Computed values

Formula; Symmetry; Case; expt.; Theory; Remark; Result
In3AlPAs3; Pm; -; -; GGA-PBEsol; -; energy of formation -0.26 eV per atom
InSbSeTe2; -; sheet, on the lattice of BiSbSeTe2; -; PET-OMat-S (machine-learned potential); -; lowest optical phonon at the zone centre (negative if imaginary) 15.48 cm⁻¹
Sb; -; freestanding sheet; -; WC; -; calculated band gap 0.00 eV
Hg4SeTe3; P-43m; -3.6% uniaxial strain along [111]; -; r²SCAN; without LO-TO splitting; top optical phonon 154 cm⁻¹
NbMoRh6; P-6m2; -; -; vdW-DF2; -; density of states within about 0.2 eV of the Fermi level 0.766 states/eV per atom
PtNi2; I4/mmm; on the lattice of FeNi2; -; GGA-PBEsol; -; "mean distance to the nearest neighbour 2.390 Å; mean distance from the Pt site to its 12 nearest neighbours 2.509 Å"
ZrSiO; P4/nmm; -; -; GGA-PBEsol; -; "elastic constant C33 430.9 GPa; elastic constant C44 102.8 GPa; Poisson's ratio (Hill average) 0.232; longitudinal speed of sound in a polycrystal 7.778 km/s; transverse speed of sound in a polycrystal 4.594 km/s; elastic Debye temperature 644.1 K"
fcc Ag; -; -; volume 16.87 Å³/atom (diffraction); SCC-DFTB (tight binding); -; volume 19.3 Å³ per atom
rutile FeF2; P42/mnm; +2% uniaxial strain along [100]; unstrained FeF2 (P42/mnm): volume 12.16 Å³/atom (diffraction); GGA-PBE; -; volume 12.5 Å³ per atom
B2 YRh; Pm-3m; -; volume 19.77 Å³/atom (diffraction); GGA-PBEsol; -; volume 19.4 Å³ per atom
GeSi7; P3m1; -; -; r²SCAN; -; calculated smallest direct gap 1.194 eV
Zr2SbAs3S12; Pm; -; -; BLYP; -; volume 34.4 Å³ per atom